Computed values

When a free-standing 2D crystal of ZnI₂ (P4₂/nmc) (3 layers) is calculated with HSE06@PBE, the valence band maximum below the vacuum level is 6.59 eV. We ran PBEsol on hydrophilite (CaCl₂) and found that its theoretical Eg (direct) is 5.394 eV. When CaCl2 (Pnnm) is measured, the band gap is 10.5 eV (single crystal, XPS and quantum yield). When TiSi₂O₆ (C2) is calculated with rigid-ion Morse (force field), the V/N is 14.4 Å³ per atom. We ran vdW-DF-cx on a neutral vacancy on the Si sublattice (V_Si) in WMoCSi (P3m1) (36-atom cell) and found that its mean density of states in a window of roughly ±0.4 eV centred on EF is 0.504 states/eV per atom. We ran PBE on Al₂PAs (010) (Cm) (6.0 Å film) and found that its surface energy is 0.84 J/m². We ran B3LYP on TiC₂O₆ (C222) and found that its theoretical bandgap energy is 4.55 eV. We ran r2SCAN on Pt substituting for Na (Pt_Na) in thenardite (Na₂SO₄) (1 in 8) (remark: doubtful) and found that its energy of substitution is 6.27 eV. When Ga substituting for Ge (site 2 of 3) in Ge3Si11 (Cm) (1 in 6) is calculated with r2SCAN, the unit cell dimension a is 27.76 angstrom, the lattice parameter b is 3.866 angstrom, the lattice constant c is 5.502 angstrom, the average of the 4 shortest interatomic distances from the doping site is 2.406 angstrom and the relative variation of the volume per atom is 0.111 %. When BaSrF2I2 (R-3m) is calculated with PBEsol, the unit cell dimension a is 4.261 angstrom, the lattice constant c is 36.16 angstrom, the density is 4.527 g/cc, the mean nearest-neighbour distance is 2.949 angstrom and the minimum distance between any two atoms is 2.571 angstrom. When wurtzite AlN is calculated with MEAM (force field), the V/N is 10.4 Å³ per atom. As measured, AlN (P63mc) has a volume of 10.43 Å³/atom (diffraction). When a sheet of 2H-MoTe2 (P63/mmc) (1 layer) is calculated with LDA, the valence band maximum below the vacuum level is 5.15 eV. As measured, MoTe2 (P63/mmc) has an ionisation energy of 4.9 eV ((0001) face, photoemission). We ran PBEsol on neutral antisite Ge on the Si sublattice (Ge_Si) (site 3 of 7) in GeSi₇ (P1) (32-atom cell) and found that its average nearest-neighbor outward relaxation at the defect site is 0.035 angstrom and its displacement d_max of the most displaced host atom is 0.036 angstrom. When ZrTa₂C₃ (P3̄m1) is calculated with PBE, the mean density of states in a window of roughly ±0.4 eV centred on EF is 0.300 states/eV per atom. We ran PET-OMAD-S+D3(BJ) (machine-learned potential) on Cd₂HgTe₃ (100) (I4̄m2) (9.4 Å film) and found that its surface energy is 0.44 J/m². When LiMgN (P4₂/mmc) is calculated with r2SCAN+rVV10 (remark: doubtful: it includes the strain energy of another functional's geometry), the formation energy per atom is -0.79 eV per atom. When LaAu (110) (Pm3̄m) (21.0 Å film) is calculated with PBEsol, the mean density of states in a window of roughly ±0.2 eV centred on EF is 0.919 states/eV per atom. We ran PBE on B₂NAs (010) (C2/m) (3.9 Å film) and found that its mean nearest-neighbour distance is 1.546 angstrom, its film thickness (nucleus to nucleus) is 2.769 angstrom and its minimum distance between any two atoms is 1.336 angstrom. When the (010) surface plane of baddeleyite (ZrO₂) (7.9 Å film) is calculated with LDA, the valence band maximum below the vacuum level is 4.08 eV. We ran PBE on ZrSnTe (P4/nmm) and found that its unit cell dimension a is 4.106 angstrom and its lattice constant c is 8.797 angstrom. In experiments on ZrSnTe (P4/nmm), a = 4.061, c = 8.705 Å (single crystal, 300 K, single-crystal X-ray diffraction). We ran HSE06 on Pb substituting for In (Pb_In) (next to 1 As and 3 P) in In₆SbAs₂P₃ (P31m) (5.56% Pb) (remark: doubtful: the step to a band edge, which was taken from another method's bands, may not hold here) and found that its theoretical electronic gap between occupied and empty levels is 0.000 eV. When a free-standing 2D crystal of 3R-WS₂ (3 layers) is calculated with PBE+D3(BJ), the hole conductivity effective mass (directional harmonic mean) is 0.694 m_e. We ran PBE on S substituting for N (S_N) (site 4 of 4) in AlGa₃N₄ (P3m1) (1 in 16) and found that its theoretical maximum gap around the Fermi energy is 1.760 eV and its theoretical electronic gap between occupied and empty levels is 0.000 eV. When AlGa3N4 (alloy, P63mc) is measured, the band gap is 3.95 eV (film, 106 nm, 300 K, spectroscopic ellipsometry). We ran PBEsol on Cd4S3Se (P3m1) and found that its theoretical maximum gap around the Fermi energy is 0.719 eV and its theoretical electronic gap between occupied and empty levels is 0.719 eV. When BaAl2TiO6 (R-3) is calculated with PBE (remark: doubtful), the hole conductivity effective mass (directional harmonic mean) is 1.671 m_e. We ran PET-OMat-S (machine-learned potential) on a neutral vacancy on the N sublattice (V_N) (site 3 of 3) in Ti₃HfCN₃ (R3m) (under +4.5% of biaxial strain in the (0001) plane, 32-atom cell, from the pure elements) and found that its E_form is 3.26 eV. We ran BKS (force field) on the (110) surface plane of stishovite (SiO₂) (11.8 Å film) and found that its surface energy is 2.92 J/m². In experiments on SiO2 (amorphous, fused silica), the mean surface energy is 0.3 J/m² (approximate, solid-vapour). When CoFe (112̄0) (P6̄m2) (4.8 Å film) is calculated with PBEsol, the surface energy is 2.69 J/m². We ran rev-vdW-DF2 on a sheet of CdTeMoO6 (P-421m) (2 layers) and found that its cleaving energy is 0.45 J/m². We ran revPBE on Mg₃Cd₂ZnO₆ (C2/m) and found that its electron effective mass is 0.21 m_e. When MoRuP (101̄0) (P6̄2m) (5.2 Å film) is calculated with PET-OMat-S (machine-learned potential), the surface energy is 2.44 J/m². We ran PBE on F substituting for O (F_O) in Hf₃O (R3̄c) (1 in 8) and found that its mean density of states in a window of roughly ±0.4 eV centred on EF is 0.498 states/eV per atom. We ran PBEsol on B substituting for Si (site 3 of 3) in Sn2Si3Ge5 (Cm) (1 in 9) and found that its unit cell dimension a is 6.960 angstrom, its lattice parameter b is 4.021 angstrom, its lattice constant c is 16.86 angstrom, its average of the 4 shortest interatomic distances from the doping site is 2.163 angstrom and its relative variation of the volume per atom is -3.344 %.